When Cu2P2O7 (C2/m) is measured, the volume is 10.91 Å³/atom (diffraction). At the DFT-PBE level, beta-Cu2P2O7 [C2/m] shows a volume of 11.8 Å³ per atom.

In the lab, unstrained MnCO3 (R-3c) shows a volume of 10.32 Å³/atom (diffraction). At the DFT-PBEsol level, rhodochrosite (MnCO3) [R-3c] (-1% uniaxial strain along [11-20]) shows a volume of 10.0 Å³ per atom.

According to GFN1-xTB (tight binding), NbW3S8 [P-6m2] (-1% equibiaxial strain in (0001)) has a volume of 16.7 Å³ per atom.

According to DFT-PBEsol, SrAgSF [P4/nmm] (ε_[001] = -1.2%, uniaxial) has a volume of 18.1 Å³ per atom.

At the DFT-PBEsol level, TiTaNbN3 [Pmm2] (ε_[001] = +2%, uniaxial) shows a volume of 10.4 Å³ per atom.

According to DFT-PBEsol, Nb2MoVO8 [Pm] has a volume of 11.0 Å³ per atom.

At the EAM (force field) level, TiTaMo4 [P2/m] (-0.75% equibiaxial strain in (001)) shows a volume of 16.2 Å³ per atom.

Experimentally, SnCu (P63/mmc) has a volume of 19.33 Å³/atom (diffraction). At the DFT-r2SCAN level, SnCu [P4/mmm] (remark: doubtful: it relaxed to a cell whose proportions differ from the given one's by over 8%) shows a volume of 18.5 Å³ per atom.